Computed values

EAM (force field) predicts that Cu3Al (P21/m) has a volume of 12.4 A^3/atom.
SCAN gives a neutral Li interstitial defect in antifluorite Na2Te (24-site supercell) (remark: doubtful) a net μ_spin per cell of 0.202 Bohr magnetons and a max. atomic spin moment m_s of 0.013 Bohr magnetons.
PBEsol predicts that InAgRbCsBr6 (F-43m, No. 216) has a ΔE_f of -1.27 eV/atom.
PBE+D3(BJ) gives Mo3S4Te2 (Cm, No. 8) a ΔE_f of -0.74 eV/atom.
As measured, LiF (Fm-3m) has a band gap of 13.7 eV (rock salt, mostly low-temperature values). HSE06@PBE gives LiF (Fm-3m) a computed smallest direct gap of 11.42 eV.
r2SCAN+rVV10 predicts that Al substituting for Ni in ilmenite NiTiO3 (R-3) (1 in 8) has a ΔE_sub of -3.65 eV.
PBE+D3(BJ) predicts that a nanosheet of Sn3S5Se (Cm, No. 8) (1L) has a computed smallest direct gap of 1.130 eV.
PET-OMAD-S (machine-learned potential) gives GaInS3 (R32, No. 155) a volume of 20.0 A^3/atom.
MACE-MPA-0 (machine-learned potential) gives a nanosheet of VScTe10 (Amm2, No. 38) (1L) (remark: doubtful: it includes the strain energy of another functional's geometry) a ΔE_f of -0.34 eV/atom.
r2SCAN predicts that HfSi2GeO8 (P-1, No. 2) (remark: doubtful: it includes the strain energy of another functional's geometry) has an excess enthalpy over a mechanical mixture of C2/m Si3GeO8 and C2/m Hf3GeO8 of 80.65 meV/atom.
rVV10 predicts that a neutral Nb monovacancy in NbVCN (P3m1, No. 156) (referenced to the elemental phases, 36 atoms per supercell, biaxial ε_∥ = -1.5% in (0001)) (remark: doubtful: it includes the strain energy of another functional's geometry) has a formation energy of 2.06 eV.
PBE0@PBE predicts that ordered LiTa0.5Nb0.5O3(11-20) (R-3, No. 148) (d_slab = 5.2 Å) has a valence band maximum below the vacuum level of 8.49 eV.
In the lab, TaCu3S4 (P-43m) shows an optical gap of 2.7 eV (at an unstated temperature, by optical absorption). PBEsol gives sulvanite-type TaCu3S4 a computed largest eigenvalue gap in the neighborhood of the Fermi level of 1.891 eV and a computed energy gap between occupied and unoccupied states of 1.891 eV.
PBEsol gives ZnCd2SeTe2(010) (Imm2, No. 44) (d_slab = 4.3 Å) (remark: doubtful: it includes the strain energy of another functional's geometry) an E_surf of 0.27 J/m².
Measurements on the (110) surface of ZnS (F-43m) find an ionisation energy of 7.5 eV ((110) face, photoemission). PBEsol gives zinc blende ZnS(110) (F-43m, No. 216) (d_slab = 9.5 Å) a valence band maximum below the vacuum level of 6.03 eV.
r2SCAN+rVV10 predicts that a nanosheet of PtSnS2Se2 (C2/m, No. 12) (2-layer slab) has a computed smallest direct gap of 1.108 eV.
LDA predicts that baddeleyite-type TaNO(001) (d_slab = 5.1 Å) has an E_surf of 1.97 J/m².
LDA (VWN) gives the (11-20) surface of IrCu (R-3m) (8.0 Å film) (remark: doubtful: it includes the strain energy of another functional's geometry) an E_surf of 2.85 J/m².
As measured, SnCdO3 (R-3) has a band gap of 3.07 eV (ilmenite). PBE0 predicts that ilmenite SnCdO3 has a computed E_g of 3.51 eV.
PBEsol predicts that a neutral Si monovacancy (site 4 of 7) in Si7C3Ge4 (R3m, No. 160) (42-site supercell) has a mean radial shift ⟨Δr⟩ of the defect's first neighbours (negative if inward) of -0.518 angstrom and a greatest distance moved by any host atom of 0.595 angstrom.
PET-OMat-S (machine-learned potential) predicts that Ga substituting for Ge (site 2 of 2) in HfZrGe2O8 (I-4) (1 in 4) has a ΔE_sub of 1.41 eV.
LDA gives the (010) surface of Ni2GeSi (Pmn21) (5.3 Å film) a workfunction of 4.69 eV.
MACE-MPA-0 (machine-learned potential) gives the (11-20) surface of ScAlO3 (R3c) (5.0 Å film) an E_surf of 1.29 J/m².
LDA predicts that a (010) slab of ordered Sr0.5Ca0.5H2 (thickness ≈ 14 Å, indices referred to the ordered cell, Br substituted for the outermost H) has an E_vac − E_CBM of 3.10 eV.
PBEsol predicts that an Ag-for-Cu substitution in L10 CuAu (x_Ag = 6.25%) has a unit-cell parameter a of 2.822 angstrom, a lattice constant c of 3.599 angstrom, a ⟨d⟩ from the doped site to its 12 NNs of 2.773 angstrom and a per-atom volume change ΔV/V_0 of 1.265 %.
revTPSS gives Zr2HfCN2 (Fmm2, No. 42) a computed E_g of 0.00 eV.
PET-OMAD-S (machine-learned potential) predicts that a neutral C monovacancy (site 1 of 7) in Si8C7Ge (Pm, No. 6) (32-atom cell, chemical potentials of the pure elements) has a formation energy of 2.92 eV.
vdW-DF-cx gives neutral interstitial Si in SiC (P3m1, No. 156) (40-site supercell) a max. atomic spin moment m_s of 0.001 Bohr magnetons.
HSEsol predicts that TiCrS4 (P2/m) has a computed E_g of 0.00 eV.
Experimentally, bulk Cu2O (Pn-3m) has a band gap of 2.1 eV (298 K). HSE03 gives the (111) surface of Cu2O (Pn-3m) (10.0 Å film) a computed E_g of 1.57 eV.
PBEsol gives a Sn-for-As substitution in FeAsS (P21/c, No. 14) (x_Sn = 8.33%) (remark: doubtful) a net μ_spin per cell of 0.469 Bohr magnetons and a max. atomic spin moment m_s of 0.148 Bohr magnetons.
In experiments on PbF2 (CaF2 type, Fm-3m), the band gap is 5.0 eV (approximate). PBE0@PBE gives cotunnite-type PbF2 a computed E_g of 6.32 eV.